Calculated properties

Crystal & Symmetry & Case & Functional & Remark & Result & experimental value \\
\hline
CsLiS & #129 & - & DFT (PBEsol) & doubtful & CBM effective mass 0.62 m0 & - \\
In4SnO8 & C2/m & -1.6% uniaxial strain along [001] & MACE-MPA-0 (machine-learned potential) & - & atomic volume 15.0 A^3/atom & - \\
Ba1 Ca1 O6 Sn1 Ti1 & F-43m & - & r2SCAN meta-GGA & - & largest normal-mode wavenumber at the simulation cell's Brillouin-zone center 816.2 cm^-1 & - \\
BaY$_2$O$_4$ (barium yttrium oxide) & #63 & - & r2SCAN meta-GGA & without LO-TO splitting & maximum zone-center phonon frequency (no LO-TO splitting) 583 cm^-1 & - \\
CuBC$_4$N$_4$ (copper(I) tetracyanoborate) & #215 & -1.5% uniaxial strain along [001] & r²SCAN+D4 & - & static relative permittivity 3.3 & - \\
GaZn$_5$ & #164 & - & HSE06 hybrid DFT & - & calculated bandgap 0.00 eV & - \\
CeCuGe & #194 & +0.8% biaxial strain in the (0001) plane & AM05 & - & atomic volume 19.6 A^3/atom & unstrained CeCuGe (P63/mmc): volume = 20.97 Å³/atom (diffraction) \\
Al$_6$CaPd & #123 & -2.4% biaxial strain in the (001) plane & r2SCAN meta-GGA & - & min. optical phonon freq. at Γ (imag. as negative) 108.4 cm^-1 & - \\
Ag3NbS3Se & R3m & - & DFT-LDA & - & atomic volume 25.3 A^3/atom & - \\
La2RhAuC & P4/mmm & - & DFT (PBEsol) & without LO-TO splitting & maximum zone-center phonon frequency (no LO-TO splitting) 739 cm^-1 & - \\
Hf3TiCN3 & Pmm2 & - & DFT (PBEsol) & - & atomic volume 11.1 A^3/atom & - \\
H$_4$Na$_2$Pd & #139 & - & SevenNet-l3i5 (machine-learned potential) & - & formation energy -0.24 eV atom⁻¹ & - \\
AlAsC$_2$Mo$_4$ & #187 & - & DFT (PBEsol) & - & formation energy -0.17 eV atom⁻¹ & - \\
C$_3$NNb$_2$Ti$_2$ & #65 & - & DFT (PBEsol) & - & bulk modulus B$_0$ 299 GPa & - \\
Ag$_2$B & #194 & - & rMS-RPBEl & - & electronic DOS in a window of about ±0.2 eV centered on the Fermi energy 0.339 states/eV per atom & - \\
Co$_3$IrNb$_2$ & #166 & on the lattice of Zr2IrCo3 & WC & - & net spin moment 0.35 μB per atom & - \\
Ga4P2AsSb & P3m1 & - & DFT (PBEsol) & - & elastic stiffness coefficient c$_{44}$ 32.81 GPa; VRH Poisson's ratio 0.262; Vickers hardness (empirical model) 5.851 GPa; longitudinal wave speed c$_L$ in a polycrystal 4.945 km s⁻¹; isotropic aggregate V$_S$ 2.809 km s⁻¹; Debye characteristic temperature from elastic data 328.3 K & - \\
Zr6ScGa2N3 & C2/m & - & DFT (PBEsol) & - & atomic volume 16.3 A^3/atom & - \\
Cu$_2$InMg$_3$ & #123 & - & HSE12 & doubtful: this method may have relaxed the cell to another structure than the given one; without LO-TO splitting & maximum zone-center phonon frequency (no LO-TO splitting) 256 cm^-1 & - \\
In4Al3PAs6 & R3m & - & DFT (PBEsol) & - & formation energy -0.28 eV atom⁻¹ & - \\
MgPb$_2$S$_3$SeSn & #6 & - & MACE-MPA-0 (machine-learned potential) & - & atomic volume 25.6 A^3/atom & - \\
BiIrTi & #216 & - & DFT (PBEsol) & - & elastic stiffness coefficient c$_{44}$ 47.91 GPa; VRH Poisson's ratio 0.353; longitudinal wave speed c$_L$ in a polycrystal 4.210 km s⁻¹; isotropic aggregate V$_S$ 2.004 km s⁻¹; Debye characteristic temperature from elastic data 246.4 K & - \\
WAs$_2$ (tungsten diarsenide) & #12 & -1% biaxial strain in the (001) plane & DFT (PBEsol) & without LO-TO splitting & maximum zone-center phonon frequency (no LO-TO splitting) 309 cm^-1 & - \\
BaHfO$_6$Pb$_2$ & #99 & - & DFT (PBEsol) & - & min. optical phonon freq. at Γ (imag. as negative) -94.10 cm^-1 & - \\